Simulation summary

crystal; symmetry; system; theory; remark; static dielectric constant; observed
orthorhombic Al2SiO5; Pnnm; -; r2SCAN meta-GGA; -; 7; static permittivity = 8.28 (measured on mineral powder)
monoclinic HfSnGe2O8; Cm; -; DFT (PBEsol); -; 12; -
monoclinic Ca4PNBr2; P2/m; -; DFT (PBEsol); doubtful; 18; -
Ba2AuO2Cl; R-3m; -; DFT (PBEsol); -; 9; -
wurtzite CdSe; P63mc; +1.5% strain along the [11-20] axis, no transverse cell relaxation; r2SCAN meta-GGA; doubtful; 10; unstrained CdSe (P63mc): static permittivity = 10 (300 K)
LaBi2O4Br; P4/mmm; -1.6% uniaxial strain along [100]; r2SCAN meta-GGA; -; 31; -
monoclinic YScIn2N4; C2/m; biaxial ε∥ = +2.4%, (001) plane; r2SCAN meta-GGA; -; 79; -
trigonal Mg2Zn2SSe3; P3m1; +1% [11-20] uniaxial strain; r2SCAN meta-GGA; -; 8; -